At the SCAN+rVV10 level, the Zr-Pt-Ga compound Zr3PtGa5 (space group P-62m, no. 189) shows a near-Fermi-level density of states (DOS, window half-width ≈ 0.2 eV) of 0.612 states/eV per atom.
According to MEAM (force field), MoPt3 (space group Pm-3m) (+1.5% biaxial strain in the (001) plane) has a cell volume per atom of 15 Å^3/atom.
According to DFT (PBEsol), Sc5GaAs6 (scandium gallium arsenide) (space group P4/mmm, no. 123) has an E_form of -1.1 eV/atom.
At the GFN1-xTB (tight binding) level, In2Al4As5P (space group P3m1, no. 156) (remark: without LO-TO splitting) shows a maximum zone-center phonon frequency (no LO-TO splitting) of 396 cm⁻¹.
In the lab, unstrained MgCu2SiSe4 (Pmn21) shows a volume of 21.98 Å³/atom (293 K, diffraction). According to MACE-MPA-0 (machine-learned potential), MgCu2SiSe4 (space group Pmn21, no. 31) (+4.5% (010) biaxial strain) has a cell volume per atom of 24 Å^3/atom.
At the SCAN level, TaW3C2N2 (space group Cm, no. 8) (uniaxial strain ε = +0.8% along [001]) shows a calculated band-gap energy of 0.0 eV.
At the rev-vdW-DF2 level, AgC2Se2O6F6 (space group P-1, no. 2) shows a cell volume per atom of 15 Å^3/atom.
Experimentally, CF4 (C2/c) at ambient pressure has a volume of 13.32 Å³/atom (diffraction). At the r2SCAN+D3(BJ) level, α-CF4 (at p = 2 GPa) shows a cell volume per atom of 11 Å^3/atom.
At the optB88-vdW level, PtPdSi2 (platinum palladium silicide) (space group P21/m, no. 11) (-1% (100) biaxial strain) shows a cell volume per atom of 15 Å^3/atom.
At the DFT (PBEsol) level, the Pt-Zn compound PtZn (space group Pmmn, no. 59) (keeping the PtAg lattice) shows a compression modulus of 108 GPa.
According to DFT (r2SCAN), Ba2Fe2O5 (space group P4/mmm) (spins up-down-up-down) (remark: doubtful) has an energy difference E − E(ferromagnetic start) of -222.7 meV per Fe atom.
At the SevenNet-0 (machine-learned potential) level, SnO2 (tin oxide) (space group Fd-3m, no. 227) (uniaxial strain ε = -1.2% along [110]) shows an E_strained − E_unstrained of 0.828 meV atom⁻¹ and an axial stress under uniaxial loading (tensile positive) of -1.434 GPa.
At the HSE03 level, TmMn2Ge2 (thulium manganese germanide) (space group I4/mmm, no. 139) (+1.5% (110) biaxial strain) shows a magnetization M of 1.9 Bohr magnetons per atom.
According to DFT (PBEsol), CaIrPb2 (space group Cmcm) (-1% biaxial strain in the (001) plane) has a cell volume per atom of 24 Å^3/atom.
At the SevenNet-0 (machine-learned potential) level, GeSi7C2 (space group R3m) (-1.5% biaxial strain in the (11-20) plane) shows an E_strained − E_unstrained of 4.560 meV atom⁻¹ and a half-trace of the in-plane stress tensor (compression negative) of -3.053 GPa.
According to MACE-MPA-0 (machine-learned potential), the Fe-Pt-Ni compound Fe2Pt5Ni3 (space group C2/m, no. 12) (+2% strain along the [010] axis, no transverse cell relaxation) has an E_strained − E_unstrained of 4.428 meV atom⁻¹ and an axial stress under uniaxial loading (tensile positive) of 5.078 GPa.